Computed values

At the evGW@r²SCAN level, a neutral gallium vacancy (V(Ga)) (site 1 of 2) in orthorhombic AlGa2N3 (C222_1) (48-atom cell) shows a calculated widest gap in the density of states around E_F of 1.877 eV and a calculated gap between the highest occupied and lowest unoccupied levels of 1.765 eV. When AlGa2N3 (alloy, P63mc) is measured, the band gap is 4.09 eV (film, photoluminescence peak).